First-principles data

At the r²SCAN level, Nb₂Si₄C₅ (R-3m) shows a D(E) averaged from about 0.4 eV below to about 0.4 eV above E_F of 0.197 states/eV per atom.
According to PET-OMat-S+D3(BJ) (machine-learned potential), Ga₃AlP₃As (R3m) (-3% biaxial strain in the (11-20) plane) has a volume per atom of 20.0 Å³/atom.
According to WC, In₂ClBr (R-3m) (remark: without LO-TO splitting) has a highest Γ-point phonon frequency of 124 1/cm.
At the PBE level, a freestanding sheet of VO₂ (remark: without LO-TO splitting) shows a highest Γ-point phonon frequency of 618 1/cm.
At the PBE+D3(BJ) level, HfSeTe (P2/m) (-1.2% uniaxial strain along [100]) (remark: without LO-TO splitting) shows a highest Γ-point phonon frequency of 205 1/cm.
At the PBEsol level, NiCoF2Cl2 (Cmmm) shows a magnetic moment per atom of 0.17 μB/atom.
According to CHGNet 0.3.0 (machine-learned potential), brunogeierite (GeFe₂O₄) (+0.8% uniaxial strain along [111]) has a volume per atom of 11.1 Å³/atom. Measurements on unstrained GeFe2O4 (Fd-3m) find a volume of 10.63 Å³/atom (diffraction).
At the r²SCAN level, Ca₂AlBiO₆ (Fm-3m) shows a crystal density of 5.685 g/cm^3, an average nearest-neighbor distance ⟨d_NN⟩ of 2.072 Å, a unit-cell edge length a of 7.838 Å and an average nearest-neighbor distance at the 12-coordinate Ca site of 2.772 Å.
At the GW (G0W0 from PBE) level, InF₃ (Pm-3m) (-2.4% biaxial strain in the (001) plane) shows a calculated E_gap of 7.91 eV. In experiments on unstrained InF3 (R-3c), the band gap is 8.2 eV.
At the SevenNet-0 (machine-learned potential) level, orthorhombic La₂Ti₂O₇ (Cmc2₁) (+1.5% shear strain between [001] and [100]) shows a strain energy of 0.819 meV/atom and a shear stress σ_s of 1.336 GPa.
At the PBEsol level, hexagonal CuSe (+1.6% uniaxial strain along [0001]) shows a volume per atom of 19.8 Å³/atom. Experiment gives unstrained CuSe (P63/mmc) a volume of 19.31 Å³/atom (diffraction).
At the PBEsol level, rhombohedral Bi (R-3m) (-0.75% biaxial strain in the (0001) plane) (remark: without LO-TO splitting) shows a highest Γ-point phonon frequency of 100 1/cm. In experiments on unstrained Bi (rhombohedral, R-3m), the highest zone-centre phonon is 100 cm⁻¹ (inelastic neutron scattering).
At the HSE06@PBE level, Mg3Zn2CdO6 (Pm) (-2.4% uniaxial strain along [010]) shows a calculated E_g (direct) of 2.744 eV.
According to PBE, β-Si₃N₄ (P6₃/m) (started as P63/m) has a static relative permittivity of 8.1. Experiment gives it a static permittivity of 9.12 (β, at 10 GHz).
At the PBE level, MnSe (P6₃/mmc) (on the lattice of MnTe) shows a magnetic moment per atom of 0.00 μB/atom.
At the PBE level, Al₃P₂As (P3m1) shows an effective mass of electrons of 0.33 m0.
According to LAK, In (R-3m) has a volume per atom of 30.1 Å³/atom. In the lab, In (I4/mmm) shows a volume of 25.49 Å³/atom (diffraction).
At the PBEsol level, TiPdZn₂ (P4/mmm) (on the lattice of TiNiZn2) shows a D(E) averaged from about 0.2 eV below to about 0.2 eV above E_F of 0.743 states/eV per atom and a mean Fermi velocity ⟨v_F⟩ of 3.740 10⁵ m/s.
According to SevenNet-0+D3(BJ) (machine-learned potential), Zn5S4Se (Imm2) (remark: without LO-TO splitting) has a highest Γ-point phonon frequency of 297 1/cm.
According to PET-MAD-S 1.6 (machine-learned potential), Nb₂Mo₂GeSi₇ (P4mm) has a formation energy of -0.42 eV/atom.
At the PBE level, Cu₆CTe (P-6m2) shows a formation energy of 0.61 eV/atom.
At the r²SCAN level, TiSiC₂ (P3m1) shows a calculated E_g (direct) of 1.533 eV.
At the PET-OMat-S (machine-learned potential) level, B2 CoFe (-1.2% biaxial strain in the (001) plane) (remark: without LO-TO splitting) shows a highest Γ-point phonon frequency of 244 1/cm.
At the PBE level, TaVCr₂Co₂ (Amm2) shows a formation energy of -0.11 eV/atom.